First-principles data

When BaAl$_{2}$HfO$_{6}$ (space group I$\bar{4}$2m) is calculated with MACE-MPA-0 (machine-learned potential), the average volume per atom is 11.1 Å³ per atom. We ran PET-MAD-S 1.6 (machine-learned potential) on CsPd2F5 (space group Imma) (+1.5% biaxial strain in the (001) plane) and found that its average volume per atom is 17.6 Å³ per atom. Experiment gives unstrained CsPd2F5 (Imma) a volume of 17.03 Å³/atom (diffraction). When Mo$_{2}$SSe$_{2}$Te (space group P3m1) (-1.6% isotropic strain within the (0001) plane) is calculated with LDA, the average volume per atom is 19.3 Å³ per atom. We ran MACE-MPA-0 (machine-learned potential) on C54 TiSi2 (space group Fddd) (-0.5% uniaxial strain along [001]) and found that its average volume per atom is 14.0 Å³ per atom. As measured, unstrained TiSi2 (Fddd) has a volume of 14.14 Å³/atom (diffraction). We ran PBE+D3(BJ) on 4H-tin(IV) sulfide (+0.8% isotropic strain within the (0001) plane) and found that its average volume per atom is 22.9 Å³ per atom. We ran CHGNet 0.3.0 (machine-learned potential) on Hf$_{6}$O (space group P$\bar{3}$1m) and found that its average volume per atom is 19.6 Å³ per atom. We ran PBE on Sr$_{2}$Hg$_{2}$CTe (space group P$\bar{6}$) (at a pressure of 1 GPa) and found that its average volume per atom is 26.6 Å³ per atom. When ordered WS$_{1.5}$Te$_{0.5}$ (space group Pmn2$_{1}$) is calculated with r²SCAN+D3(BJ), the average volume per atom is 19.9 Å³ per atom. We ran PET-OMat-S (machine-learned potential) on NaFeAs (space group P4/nmm) (+1% uniaxial strain along [001]) and found that its average volume per atom is 18.2 Å³ per atom. We ran r²SCAN on ordered Hg$_{0.5}$Zn$_{0.5}$S (space group P3m1) and found that its average volume per atom is 22.6 Å³ per atom. When TaMoS4 (space group C2/m) (+1.5% uniaxial strain along [010]) is calculated with PBE+D3(BJ), the average volume per atom is 18.2 Å³ per atom. When AlSb (space group F-43m) is calculated with PBE, the average volume per atom is 30.1 Å³ per atom. When AlSb (F-43m) is measured, the volume is 28.86 Å³/atom (diffraction).